DFT results

Crystal	Space group	expt.	Theory	Remark	Result
Mg3CdS4	P-43m	-	HSE06	-	calculated least direct gap 3.81 eV
CsAgNpS3	Cmcm	-	HSE06	-	calculated least direct gap 2.04 eV
orthorhombic BaAg$_{6}$O$_{4}$	Pnna	-	HSE06	-	calculated least direct gap 2.14 eV; calculated band gap with spin-orbit coupling 2.06 eV; density 7.08 g/cm³; energy above competing phases -5 meV/atom
tetragonal CuGa$_{3}$As$_{2}$Se$_{2}$	P-4m2	-	HSE06	-	calculated least direct gap 1.04 eV
Cu2ZnBr4	P-42m	-	HSE06	-	calculated least direct gap 2.77 eV; density 4.62 g/cm³; energy above competing phases 5 meV/atom
SmAl3(BO3)4	R32	-	HSE06	4f levels left out	calculated least direct gap 7.33 eV
Bi2W2O9	Pbcn	-	HSE06	-	calculated least direct gap 3.64 eV
half-Heusler HfNiSn	-	-	HSE06	-	calculated least direct gap 1.50 eV
orthorhombic BaNb$_{2}$O$_{6}$	C222$_{1}$	band gap 3.84 eV (powder, diffuse reflectance)	HSE06	-	calculated least direct gap 4.50 eV
orthorhombic ZnSnN$_{2}$	Pna2$_{1}$	-	HSE06	-	calculated least direct gap 1.33 eV
inverse spinel MgGa2O4	Imma	-	HSE06	-	calculated least direct gap 4.53 eV
CsNO3	Pmmn	-	HSE06	-	calculated least direct gap 5.21 eV